[vdW-DF-cx] K₄OBr₂ in I4/mmm, No. 139, +3% uniaxial strain along [110]: average volume per atom = 31.9 Å³ per atom; vs experimental value: unstrained K4OBr2 (I4/mmm): volume 31.25 Å³/atom (diffraction)
[PET-OMat-S (machine-learned potential)] TiAg in I4₁/amd, No. 141: average volume per atom = 17.3 Å³ per atom; vs experimental value: TiAg (P4/mmm): volume 17.17 Å³/atom (diffraction)